Computed values

When hexagonal HfZr3N4 in P-6m2, #187 is calculated with PET-OMat-S (machine-learned potential), the volume is 12.0 Å³/atom. When neighborite (NaMgF3) ([100] axis strained uniaxially by +3%) is calculated with PBE+D3, the computed band gap is 6.52 eV. We ran PBE on orthorhombic La2Ti2O7 in Cmc21, #36 (-0.75% isotropic strain within the (001) plane) and found that its energy relative to the unstrained cell is 0.956 meV/atom and its mean in-plane stress, positive in tension is -1.481 GPa. When tetragonal CPb3 in P-4m2, #115 is calculated with BLYP, the density of states within about 0.2 eV of the Fermi level is 0.512 states/eV per atom and the mean Fermi velocity is 6.183 10⁵ m/s. When SnSi4Ge5 in I-4m2 (-1.2% biaxial strain in the (001) plane) is calculated with GFN1-xTB (tight binding), the energy relative to the unstrained cell is 2.309 meV/atom and the mean in-plane stress, positive in tension is -1.297 GPa. We ran r2SCAN+D3(BJ) on rhombohedral Mg2AsI in R3m, #160 and found that its energy of formation is -0.82 eV/atom. When monoclinic IrNi3Ge2Si2 in Pm, #6 is calculated with PBE, the energy of formation is -0.43 eV/atom. When unstrained K4ZnP2 (R-3m) is measured, the volume is 34.53 Å³/atom (diffraction). When orthorhombic K4ZnP2 in C2221, #20 (+1.5% isotropic strain within the (001) plane) is calculated with PBEsol, the volume is 31.1 Å³/atom. We ran LDA on monoclinic PbGeSe3 in Cm, #8 (remark: without LO-TO splitting) and found that its top optical phonon is 283 cm-1. We ran PET-MAD-S 1.6+D3(BJ) (machine-learned potential) on rhombohedral HfSiC2 in R3m, #160 (-2% isotropic strain within the (0001) plane) and found that its volume is 12.6 Å³/atom. We ran PBE on Li2MnCl4 in Fmmm and found that its lattice constant a is 7.265 Å, its lattice constant b is 7.267 Å, its lattice constant c is 10.48 Å, its density is 2.529 g/cm³, its mean distance to the nearest neighbour is 2.524 Å and its shortest distance from Li to its first shell of neighbours is 2.574 Å. We ran PBE on tetragonal Mg4AlNbO8 in I-4, #82 and found that its lattice constant a is 7.210 Å, its lattice constant c is 6.943 Å, its density is 3.175 g/cm³, its mean distance to the nearest neighbour is 1.863 Å, its shortest distance from Nb to its first shell of neighbours is 1.861 Å and its longest distance from Nb to its first shell of neighbours is 1.861 Å.